Calculated properties

Q: What does PET-MAD-S 1.6 (machine-learned potential) give for Ti2PtSi2 (C2/m)?
A: The maximum phonon frequency at Γ (simulation cell) is 498.8 cm-1.

Task: estimate the HSE06 hybrid DFT result for ThSi2-type YSi₂ (No. 141) (biaxially strained by +1.5% in the (001) plane).
Answer: calculated energy band gap 0.00 eV
When unstrained YSi2 (phase not stated) is measured, the band gap is 0 eV (metallic, no gap).

Q: What does r2SCAN meta-GGA give for Al1 Bi4 In4 P1 (No. 119) (remark: doubtful; metallic, and in good metals electrons carry most of the heat; the lattice part leaves out scattering by electrons, so may be too high)?
A: The mean κ_lat (T = 300 K) is 3.710 W/(m·K), the phonon thermal conductivity κph in the plane normal to c at room temperature is 4.389 W/(m·K) and the orientation-averaged phonon thermal conductivity at room temperature for isotopically pure material is 3.712 W/(m·K).

Task: estimate the HSE06 hybrid DFT result for scheelite-type ZrGeO₄ (biaxially strained by +1.6% in the (100) plane) (remark: without LO-TO splitting).
Answer: highest-frequency Γ mode without LO–TO splitting 795 cm-1
As measured, unstrained ZrGeO4 (I41/a) has a highest zone-centre phonon of 802 cm⁻¹ (powder, Raman spectroscopy).